DFT results

| Crystal | Symmetry | System | Functional | Result | measured |
|---|---|---|---|---|---|
| galena (PbS) | Fm-3m | +3% uniaxial strain along [110] | HSEsol | computed minimum vertical band gap 0.696 eV | unstrained PbS (rocksalt, Fm-3m): smallest direct gap 0.41 eV (300 K, direct) |
| CaLaPdZn2 | Imm2 | +2.4% biaxial strain in the (100) plane | DFT-PBEsol | atomic volume 22.4 A^3/atom | - |
| cubic intermetallic IrSn2 | Fm-3m | - | DFT-r2SCAN | atomic volume 21.5 A^3/atom | volume 21.22 Å³/atom (diffraction) |
| Ca2LaYZn2 | Pm | - | DFT-r2SCAN | atomic volume 29.6 A^3/atom | - |